Computed values

| crystal | space group | system | functional | remark | magnetic moment [μB/atom] | observed |
|---|---|---|---|---|---|---|
| ordered MnS₀.₅Te₀.₅ | Pm | [100] axis strained uniaxially by +0.75% | DFT (PBE) | - | 0.0 | - |
| ReTe₂ (rhenium telluride) | - | 2D form, lattice fixed to that of WTe₂ | DFT (PBE) | - | 0.3 | - |
| NiRu | Pm-3m | on the lattice of NiAl | DFT (PBEsol) | - | 0.0 | - |
| CuNiWO₄ (copper nickel tungsten oxide) | Cmcm | - | PBE+U | - | 0.0 | - |
| Y₃NiAlS₇ (yttrium nickel aluminum sulfide) | P6₃ | magnetic moments reversed on every other (0001) plane | DFT (PBE) | - | 0.0 | - |
| BiMn₂VO₇ (bismuth manganese vanadium oxide) | Cm | biaxially strained by +2% in the (001) plane | LAK | - | 0.7 | - |
| MnPt₆Si (manganese platinum silicide) | P4/mmm | - | RPBE | not the ground state | 0.0 | - |
| intermetallic CoCu₃ | R3̄m | biaxially strained by -1.5% in the (112̄0) plane | DFT (PBEsol) | - | 0.4 | - |
| HfVO₄ (hafnium vanadium oxide) | Pmc2₁ | [001] axis strained uniaxially by +1% | r2SCAN meta-GGA | - | 0.2 | - |
| Ru3Co2Cu | Pm | - | DFT (PBE) | - | 0.5 | - |
| SnBiVO5 | P-1 | - | r2SCAN meta-GGA | - | 0.0 | - |
| BaMnO₃ (barium manganese oxide) | P6₃cm | uniaxially strained by +1% along [0001], zero transverse strain | DFT (PBE) | - | 0.6 | - |
| spinel Cr₂FeO₄ | - | - | r2SCAN meta-GGA | - | 0.3 | saturation moment per atom = 0.11 μB (spinel) |
| LaVF6 | Cmme | - | PBE+U | - | 0.2 | - |
| MnNi3Al2 | P4/mmm | -2.25% uniaxial strain along [100] | DFT (PBEsol) | - | 0.7 | - |
| K4Fe2O5 | P21/c | - | r2SCAN meta-GGA | - | 0.0 | - |
| intermetallic NiFe | Pmmn | - | DFT (PBE) | - | 1.6 | NiFe (alloy, Fm-3m): saturation moment per atom = 1.64 μB (magnetic induction) |
| MoMn₃O₈ (molybdenum manganese oxide) | P2/m | biaxially strained by -1% in the (001) plane | DFT (PBE) | - | 0.3 | - |
| Cr₂PBi | P6̄m2 | - | DFT (PBE) | - | 1.5 | - |
| PtTiSe₂Te₂ | P3̄m1 | under an applied pressure of 1 GPa | HSE06 hybrid DFT | - | 0.0 | - |
| intermetallic Fe₃Co₂Ni | Cmmm | - | DFT-LDA | - | 2.1 | - |
| Pb₂HfRuO₆ (lead hafnium ruthenium oxide) | C2/m | - | PW91 | - | 0.2 | - |
| PbCrSTe | R3m | - | r2SCAN meta-GGA | not the ground state | 0.8 | - |
| VTaO₄ (vanadium tantalum oxide) | R3̄m | - | r2SCAN meta-GGA | - | 0.3 | - |
| intermetallic Ni₂ZnPb | Fm3̄m | lattice fixed to that of Ni₂ZnGe | DFT (PBEsol) | - | 0.0 | - |
| intermetallic FeRu | Pm3̄m | biaxially strained by -1% in the (001) plane | RPBE | - | 0.0 | - |
| WRuCN | Pmm2 | - | DFT (PBE) | - | 0.1 | - |
| intermetallic NaMnBi | P4/nmm | biaxially strained by -0.75% in the (110) plane | TASK | - | 0.0 | - |
| Ni3Cu4 | I4/mmm | - | LDA (VWN) | - | 0.1 | - |
| Li₃AuNi₂O₄ (lithium gold nickel oxide) | Fddd | - | PBE+U | - | 0.0 | - |
| FeCoB (iron cobalt boride) | Ima2 | - | r2SCAN meta-GGA | - | 1.2 | - |
| CuMnNiF₆ (copper manganese nickel fluoride) | P4₂nm | - | r2SCAN meta-GGA | - | 0.0 | - |